First-principles data

formula & symmetry & functional & remark & V/N [A^3/atom] & measured \\
\hline
Fe5Co6Si & Immm & PET-OMat-S (machine-learned potential) & - & 11 & - \\
AsFe$_4$P$_3$Se$_4$ & P1, No. 1 & MACE-MPA-0 (machine-learned potential) & - & 15 & - \\
AsGaInSb & P4mm, No. 99 & PBEsol & - & 25 & - \\
IO$_2$Rb & Cmcm, No. 63 & HSE06 & - & 22 & - \\
Br$_5$Cs$_2$IPb$_2$ & Cm, No. 8 & PET-OMAD-S (machine-learned potential) & - & 38 & - \\
orthorhombic NaAgN₂O₄ & Fdd2, No. 43 & HSE06 & doubtful: it relaxed to a cell whose proportions differ from the given one's by over 8% & 15 & volume 14.39 Å³/atom (diffraction) \\
Ba$_4$ClSbTe$_2$ & I4/mmm, No. 139 & r²SCAN & - & 43 & - \\
AuTa$_8$ & C2/m, No. 12 & r²SCAN & - & 18 & - \\
Ag2MnSnBr6 & R-3 & PBEsol & - & 27 & - \\
LaN$_4$Na$_2$Re & C2, No. 5 & PET-OMat-S (machine-learned potential) & - & 18 & - \\
NbNiSi & P4/nmm & PBEsol & - & 13 & - \\
Cr2Co2C & C2/m & PBEsol & - & 10 & - \\
AgSe$_2$Y & P2$_1$2$_1$2$_1$, No. 19 & HSE06 & - & 25 & - \\
La5As4Bi & I4/mmm & PBEsol & - & 30 & - \\
AlBNSb & P3m1, No. 156 & MACE-MPA-0 (machine-learned potential) & - & 15 & - \\
Al$_5$NiPt$_4$ & Cmmm, No. 65 & HSE06 & - & 14 & - \\
Cr$_2$MnTa$_3$ & Cmmm, No. 65 & r²SCAN & - & 14 & - \\
CuLaMgZn & F$\bar{4}$3m, No. 216 & PET-MAD-S 1.6 (machine-learned potential) & - & 21 & - \\
CoPt$_2$W & Cmcm, No. 63 & PBEsol & - & 14 & - \\
ordered In$_{0.8}$Al$_{0.2}$As & I$\bar{4}$, No. 82 & MACE-MPA-0+D3(BJ) (machine-learned potential) & - & 27 & - \\
Ga$_2$GdPd$_2$Si & Cmmm, No. 65 & SOGGA & - & 17 & - \\
As$_3$Ga$_4$InN$_2$ & R3m, No. 160 & SevenNet-0 (machine-learned potential) & - & 20 & - \\
Au$_2$Ta & Cmmm, No. 65 & PET-OMat-S (machine-learned potential) & - & 17 & - \\
Pd$_4$Sb$_2$Y & P4$_2$/mnm, No. 136 & r²SCAN & - & 19 & - \\